First-principles data

| compound | symmetry | case | theory | remark | result | experiment |
|---|---|---|---|---|---|---|
| trigonal Sn₂GeSi | P3m1 | under biaxial strain of -0.75% in the (0001) plane | GFN1-xTB (tight binding) | - | lowest optical phonon frequency at Γ (imaginary shown as negative) 24.28 cm^-1 | - |
| cubic perovskite BaZrO₃ | - | relaxed from R3m | DFT (PBE) | doubtful: it includes the strain energy of another functional's geometry | enthalpy of formation -3.28 eV atom⁻¹ | formation enthalpy = -1780 kJ/mol, or -3.689 eV/atom (298 K, Barin's thermochemical tables) |
| orthorhombic Na₂GeS₃ | Cmc2₁ | - | MACE-MPA-0+D3(BJ) (machine-learned potential) | - | K0 33 GPa | - |
| orthorhombic NbW₂Mo | Pmmm | under biaxial strain of -0.5% in the (001) plane | DFT (PBE) | doubtful | energy relative to the unstrained structure 1.042 meV atom⁻¹ | - |
| orthorhombic NaLiB₂F₈ | Amm2 | - | DFT-LDA | doubtful: it includes the strain energy of another functional's geometry | enthalpy of formation -3.11 eV atom⁻¹ | - |
| trigonal CaCd₂As₂ | P3̄m1 | - | DFT (PBEsol) | - | GH 31.77 GPa; modulus of elasticity (Hill average) 80.30 GPa; C11 110.8 GPa; C12 39.95 GPa; C13 31.25 GPa | - |
| LiAgF2 | Pmn21 | - | PBE+D3(BJ) | - | average ε∞ 2.979; directionally averaged long-wavelength refractive index 1.726 | - |
| Zn5S3Se2 | R3m | - | MACE-MPA-0 (machine-learned potential) | - | enthalpy of formation -0.76 eV atom⁻¹ | - |
| hexagonal WMoS₂Se₂ | P6̄m2 | - | optB88-vdW | doubtful | hole eff. mass (directional harmonic avg.) 0.680 m₀ | - |
| orthorhombic ScInN₂ | Pmn2₁ | - | WC | doubtful: it includes the strain energy of another functional's geometry | enthalpy of formation -0.87 eV atom⁻¹ | - |
| Heusler ZnCo₂Ge | - | - | PET-OMat-S (machine-learned potential) | - | volume per atom 11.8 A^3/atom | - |
| rhombohedral In₂TeSe | R3m | - | PBE+D3(BJ) | without LO-TO splitting | highest optical phonon frequency at Γ 209 cm^-1 | - |